At the PBE level, α-I3InO9 shows a crystallographic density Dx of 4.759 g/cm3, an average nearest-neighbor distance of 1.858 Å, an a-axis length of 9.669 Å, a c-axis length of 5.513 Å and an average distance from In to its 6 nearest neighbors of 2.186 Å. As measured, it has a = 9.541, c = 5.266 Å (293 K, diffraction).
At the PBEsol level, a neutral Sn monovacancy (V_Sn) in hexagonal Fe3Sn (P63/mmc) (simulation box of 24 atoms) shows an electronic density of states near the Fermi level (within about 0.4 eV) of 0.752 states/eV per atom, a near-EF spin polarization of -26.57 %, a net spin magnetisation per cell of 41.13 μ_B and a highest spin moment of any atom of 2.367 μ_B.
According to PET-OMat-S (machine-learned potential), a neutral P vacancy (site 1 of 2) in Al6P5N (P31m) (36-atom cell, from the pure elements) has a formation energy of 3.23 eV.
At the PET-OMAD-S (machine-learned potential) level, a Sc-for-Ti substitution (Sc_Ti) in tetragonal Al9Ti2W (P4/mmm) (site fraction 1/4) shows a substitution energy of -0.42 eV.
According to PBE, Ga substituting for Zn (site 2 of 2) in MgCdZn2S4 (R3m) (1 in 8) has a calculated width of the largest electronic gap close to EF of 1.243 eV and a calculated E_LUMO − E_HOMO of 0.000 eV.
According to PET-MAD-S 1.6+D3(BJ) (machine-learned potential), an atomically thin sheet of HfS2Se2Sn has an E_form of -1.00 eV/atom.
At the MACE-MPA-0 (machine-learned potential) level, the (010) surface of ScIn2Cu3O6 (C2/m) (4.9 Å film) shows a surface formation energy of 0.92 J m-2.
According to PBE+D3(BJ), the (11-20) surface of trigonal Ga2NP (P3m1) (5.3 Å thick layer) has a calculated minimum direct band gap of 1.303 eV.
At the MACE-MPA-0 (machine-learned potential) level, a neutral O monovacancy (V_O) (next to 3 Mg and 1 Zn) in trigonal CdMgO4Zn2 (P3m1) (32-atom supercell, elemental reference states) shows a formation energy of 5.66 eV.
According to LDA, a neutral Te vacancy (next to 3 Sb and 3 Sc) in ScGeSbTe4 (R3m) (28-atom cell) (remark: doubtful) has an electronic density of states near the Fermi level (within about 0.4 eV) of 0.317 states/eV per atom.
At the PBE level, the (10-10) surface of w-BN (11.1 Å thick layer) shows a surface formation energy of 1.95 J m-2.
At the PBE+D3(BJ) level, an atomically thin sheet of 1T-HfSe2 (3-layer slab) shows an electron affinity of 5.05 eV.